First-principles data

orthorhombic Ru2CoS6 in Pnnm, no. 58 by r2SCAN+rVV10 -> largest atomic magnetic moment 1.11 μ_B, Js 0.09 T, Fermi-level spin polarization magnitude 100 %, min(E_non-FM) − EFM 26 meV per magnetic atom
orthorhombic Cu2Bi2O5 in Pcc2, no. 27 by r2SCAN+rVV10 -> largest atomic magnetic moment 0.57 μ_B, Js 0.00 T, min(E_non-FM) − EFM -72 meV per magnetic atom
RhVS4 in Pca21 by r2SCAN+rVV10 -> largest atomic magnetic moment 1.31 μ_B, Js 0.00 T, Fermi-level spin polarization magnitude 0.00 %, min(E_non-FM) − EFM -11 meV per magnetic atom
rhombohedral MoScO3 in R-3, no. 148 by r2SCAN+U -> largest atomic magnetic moment 1.73 μ_B, Js 0.00 T, min(E_non-FM) − EFM -169 meV per magnetic atom
SrMo2O6 in P21/m by DFT (r2SCAN) (remark: the magnetic order is undecided) -> largest atomic magnetic moment 0.56 μ_B, Js 0.08 T, Fermi-level spin polarization magnitude 49 %, min(E_non-FM) − EFM 1 meV per magnetic atom
monoclinic Mo4Mg15O21 in C2/m, no. 12 by r2SCAN+U -> largest atomic magnetic moment 1.67 μ_B, Js 0.00 T
monoclinic Ti3SrO4 in P21/m, no. 11 by r2SCAN+U -> largest atomic magnetic moment 0.43 μ_B, Js 0.00 T, min(E_non-FM) − EFM -3 meV per magnetic atom
cubic Be2RhMn in Fm-3m, no. 225 by DFT (r2SCAN) -> largest atomic magnetic moment 3.31 μ_B, Js 0.92 T, Fermi-level spin polarization magnitude 48 %, min(E_non-FM) − EFM 49 meV per magnetic atom
tetragonal ordered Ni3Ga0.5Al0.5 in P4/mmm, no. 123 by DFT (r2SCAN) -> largest atomic magnetic moment 0.37 μ_B, Js 0.24 T, Fermi-level spin polarization magnitude 59 %, min(E_non-FM) − EFM 28 meV per magnetic atom
rhombohedral Mn2Ti3C in R32, no. 155 by DFT (r2SCAN) -> largest atomic magnetic moment 3.35 μ_B, Js 0.00 T, Fermi-level spin polarization magnitude 0.00 %, min(E_non-FM) − EFM -78 meV per magnetic atom
hexagonal MnTa2C in P63/mmc, no. 194 by DFT (r2SCAN) (remark: the magnetic order is undecided) -> largest atomic magnetic moment 3.89 μ_B, Js 0.72 T, Fermi-level spin polarization magnitude 34 %, min(E_non-FM) − EFM 4 meV per magnetic atom
tetragonal Ru2Ba3O7 in I4/mmm, no. 139 by DFT (r2SCAN) (remark: the magnetic order is undecided) -> largest atomic magnetic moment 1.14 μ_B, Js 0.28 T, Fermi-level spin polarization magnitude 77 %, min(E_non-FM) − EFM 1 meV per magnetic atom
inverse trirutile Cr2TeO6 by r2SCAN+U -> largest atomic magnetic moment 2.40 μ_B, Js 0.00 T, min(E_non-FM) − EFM -25 meV per magnetic atom [experiment: ordered moment = 2.45 μB (for Cr, at 4.2 K, by neutron diffraction)]
α-nickel sulphide by DFT (r2SCAN) -> largest atomic magnetic moment 1.21 μ_B, Js 0.00 T, min(E_non-FM) − EFM -271 meV per magnetic atom [experiment: ordered moment = 1.66 μB (NiAs type, for Ni, 4.2 K, neutron diffraction)]
monoclinic ordered Sr0.5Ca0.5FeAs1.5P0.5 in Pm, no. 6 by DFT (r2SCAN) -> largest atomic magnetic moment 2.76 μ_B, Js 0.00 T, Fermi-level spin polarization magnitude 0.00 %, min(E_non-FM) − EFM -273 meV per magnetic atom
FePdPt2 in P4/mmm by DFT (r2SCAN) -> largest atomic magnetic moment 3.60 μ_B, Js 0.00 T, Fermi-level spin polarization magnitude 0.00 %, min(E_non-FM) − EFM -17 meV per magnetic atom